crystal  space group  case  experimental value  functional  remark  result
C₆H₂Cl₂O₄  P2₁/c  -2% (001) biaxial strain  C6H2Cl2O4 (P21/c): a = 7.534 Å (single crystal, 100 K, single-crystal X-ray diffraction, on the paper's own axes)  HSE06+D3  -  a 7.473 Å; lattice parameter b 5.336 Å; unit cell dimension c 10.48 Å; volumetric mass density 1.978 g/cm³; mean nearest-neighbour (NN) spacing 1.255 Å; min. C–1NN distance 1.225 Å
Hf₄PtSe₆Te₄  P3m1  -  -  OFR2  -  near-Fermi-level density of states (DOS, window half-width ≈ 0.4 eV) 0.187 states/eV per atom
Pt₄Rh  I4/m  -  -  LAK  -  near-Fermi-level density of states (DOS, window half-width ≈ 0.2 eV) 1.776 states/eV per atom
Cs₃K₂AgSb₂  R3̄m  -2.4% (101̄0) biaxial strain  -  HSE06  doubtful  reciprocal of the direction-averaged inverse hole effective mass 1.169 m_0
Mg₂PtAl  P6₃/mmc  -  -  HSE06  without LO-TO splitting  ω_max(Γ) 338 1/cm
Fe2NiB3  R32  -  -  r2SCAN  doubtful: a missing or small moment may come from starting with too little spin, or none  near-Fermi-level density of states (DOS, window half-width ≈ 0.2 eV) 0.618 states/eV per atom
Co₂CrGaO₆  R3  (0001) plane strained biaxially by +1.6%, remaining dimensions unchanged  -  HSE06  -  maximum site-projected spin moment 2.837 Bohr magnetons; median of the energy distribution of optical transitions 4.604 eV
CrInTe₄  P2/m  uniaxially strained by -1.5% along [010]  -  PBEsol  -  longest Te bond length in the first coordination shell 3.114 Å; average transverse strain 0.445 %
C₁₄H₁₄Cl₂N₂OZn  P1̄  under an applied pressure of 3 GPa  C14H14Cl2N2OZn (P-1): a = 7.981, b = 16.462, c = 19.508 Å (single crystal, 293 K, single-crystal X-ray diffraction, on the paper's own axes)  r²SCAN+D3(BJ)  -  a 6.901 Å; lattice parameter b 8.720 Å; unit cell dimension c 10.37 Å; volumetric mass density 1.965 g/cm³; mean nearest-neighbour (NN) spacing 1.229 Å; min. O–1NN distance 1.324 Å
ScMnAu₂  P4/mmm  -  -  PBEsol  not the ground state  volume 17.2 Å³ per atom
Ir₄Al₅Ge  Cmmm  -  -  r2SCAN  -  volumetric mass density 11.50 g/cm³; mean nearest-neighbour (NN) spacing 2.597 Å; a 4.537 Å; lattice parameter b 13.69 Å; unit cell dimension c 4.540 Å; average of the 14 shortest interatomic distances from the Ir site 2.828 Å
D019 Fe₃Ga  P6₃/mmc  uniaxially strained by -2% along [0001]  -  LDA  -  magnetic moment per atom 1.47 μ_B/atom